First-principles data

- O7V2Y2 [Fd-3m, No. 227]: DFT (r2SCAN) largest local moment 0.84 μ_B, μ0M 0.19 T, absolute DOS spin polarization at EF 100 %, lowest energy among non-FM spin configurations, referenced to FM 9 meV per magnetic atom
- Ga3Ge2Ni3 [R3m, No. 160]: DFT (r2SCAN) density 7.78 g/cc, formation energy with respect to competing phases 46 meV atom⁻¹, N(EF) 0.29 per eV per atom
- AsNdOZn [R-3m, No. 166], gap: HSE06, wavelength: 589, thickness: 500: r2SCAN with independent particles and HSE06's gap polarization-dependent absorption edge shift 0.25 eV, absorption coefficient at 589 nm 0.10 per μm, photovoltaic efficiency limit for an absorber thickness of 500 nm 9.6 %, ε∞ (IPA) 8.31
- HfRu4Ti3 [Im-3m, No. 229]: DFT (r2SCAN) total magnetic moment per atom 0.0 μ_B/atom
- B4Mg [Pnma, No. 62]: r2SCAN's harmonic phonons zero-point renormalization of the band gap at fixed lattice parameters (r2SCAN phonons) -88 meV, fixed-cell band-gap renormalisation at 300 K using r2SCAN phonons -114 meV
- orthorhombic Lu2O12W3: DFT (r2SCAN) depth of the hole polaron level 1.61 eV, hole self-trapping energy 0.62 eV, STH level depth on oxygen 1.61 eV
- NiAs-type CrSb: r2SCAN+rVV10 total magnetic moment per atom 0.0 μ_B/atom
- CrCuO4(010) [Cmcm, No. 63]: r2SCAN+U surface energy γ 0.3 J/m2
- AsIn8P7 [Pm, No. 6], H_i: r2SCAN+rVV10, against HSE06's band edges defect donor level below the conduction band edge 0.25 eV, acceptor ionization energy 1.04 eV, ionisation energy of the defect's deepest level with respect to the closer band edge 0.25 eV, formation energy of interstitial H⁺ with the Fermi level at the valence band maximum 0.98 eV
- FrCdAs [P4/nmm]: r2SCAN+rVV10 volume per atom 32 Å³/atom
- CdHfMgTe4 [I-4, No. 82]: r2SCAN+rVV10 volume per atom 35 Å³/atom
- BaBe3O4(10-14) [P-62c, No. 190]: DFT (r2SCAN) surface energy γ 1.2 J/m2
- Ag2Ga [P-62m], (11-21) surface: RPBE (remark: on the AgGa side of (11−21), nearest to Ag and Ga) DFT-RPBE CO2 dissociation barrier starting from the gas-phase molecule 1.86 eV, RPBE dissociative adsorption energy of CO2 (adjacent fragments) 1.70 eV, RPBE transition-state energy for CO2 dissociation 1.86 eV
- TeO2 [I41/a]: hybrid DFT (HSE06) calculated Eg^dir 4.11 eV [observed: TeO2 (alpha-TeO2 (paratellurite), P41212): smallest direct gap 3.79 eV (powder, diffuse reflectance spectroscopy)]
- In5Pt3 [R-3m, No. 166]: DFT (r2SCAN) density 11.54 g/cc, formation energy with respect to competing phases 34 meV atom⁻¹, energy of cohesion 4.21 eV/atom, N(EF) 0.36 per eV per atom
- Ge4KNi4Sc16Te16 [P-6m2, No. 187]: r2SCAN+rVV10 density 5.11 g/cc, formation energy with respect to competing phases 50 meV atom⁻¹, energy of cohesion 4.75 eV/atom